PBE predicts that tetragonal CoFeMn (#107) (under uniaxial strain of +2% in the [100] direction) has a density of states within about 0.2 eV of the Fermi level of 1.149 states/eV per atom, a mean Fermi velocity of 2.783 10⁵ m/s, a spin polarisation near the Fermi level of 37.26 % and a largest spin moment on one atom of 2.366 μB.

LDA gives Pb2NCl (P-4m2) a density of states within about 0.2 eV of the Fermi level of 0.480 states/eV per atom and a mean Fermi velocity of 3.457 10⁵ m/s.

PBE gives rhombohedral ordered Si0.5Ge0.125Sn0.375 (#160) a density of states within about 0.2 eV of the Fermi level of 0.176 states/eV per atom.

AM05 gives tetragonal NbZrBa2O6 (#123) a density of states within about 0.2 eV of the Fermi level of 0.226 states/eV per atom.

PBE gives Si2Sb2O (I4/mmm) a density of states within about 0.2 eV of the Fermi level of 0.339 states/eV per atom.

PBE predicts that orthorhombic AlCu3Ag4 (#25) ((100) in-plane biaxial strain of +3%) has a density of states within about 0.2 eV of the Fermi level of 0.331 states/eV per atom.

revTPSS predicts that trigonal PtRhRu2 (#156) (under uniaxial strain of -2.4% in the [1-100] direction) (remark: doubtful: the k-mesh, or the interpolation on it, may be too coarse) has a density of states within about 0.2 eV of the Fermi level of 1.172 states/eV per atom.

r2SCAN predicts that a two-dimensional (2D) nanosheet of NbTe2 (lattice fixed to that of VTe2) (remark: doubtful) has a density of states within about 0.2 eV of the Fermi level of 0.720 states/eV per atom.

PBE+D3(BJ) predicts that InGaNAs (R3m) has a density of states within about 0.2 eV of the Fermi level of 0.105 states/eV per atom.

PBEsol gives cubic NiSrBaSbO6 (#216) (remark: doubtful) a density of states within about 0.2 eV of the Fermi level of 0.180 states/eV per atom.

r2SCAN gives body-centered cubic Mo a density of states within about 0.2 eV of the Fermi level of 0.567 states/eV per atom, a mean Fermi velocity of 8.304 10⁵ m/s, a Drude plasma energy (mean over directions) of 8.623 eV and a resistivity times mean free path, ρλ (mean over directions) of 6.267 10⁻¹⁶ Ω m². When it is measured, the plasma energy is 7.5 eV. When Mo (Im-3m) is measured, the product of resistivity and mean free path is 6.2 10⁻¹⁶ Ω m² (film, 295 K, by Fuchs' model, Fuchs-Sondheimer fit of resistivity against thickness).

PBEsol gives orthorhombic Ni3Fe2Mn (#47) a density of states within about 0.2 eV of the Fermi level of 1.085 states/eV per atom, a spin polarisation near the Fermi level of 28.87 % and a largest spin moment on one atom of 2.412 μB.

r2SCAN gives cubic ZrCoF6 (#225) (remark: doubtful: the run may have ended in a false, metastable or unconverged electronic or spin state) a density of states within about 0.2 eV of the Fermi level of 0.961 states/eV per atom.

PBE predicts that orthorhombic NbTiSi4 (#22) ((010) in-plane biaxial strain of -3.6%) has a density of states within about 0.2 eV of the Fermi level of 0.267 states/eV per atom, an energy relative to the unstrained cell of 61.24 meV/atom and a mean in-plane stress, positive in tension of -20.03 GPa.

PBEsol predicts that NiAl (R-3m) (+1.6% uniaxial strain along [1-100]) has a density of states within about 0.2 eV of the Fermi level of 0.391 states/eV per atom, a mean Fermi velocity of 6.458 10⁵ m/s, an energy relative to the unstrained cell of 1.309 meV/atom and a uniaxial stress, positive in tension of 2.427 GPa.

LDA gives hexagonal NbLiNCl (#187) a density of states within about 0.2 eV of the Fermi level of 0.553 states/eV per atom.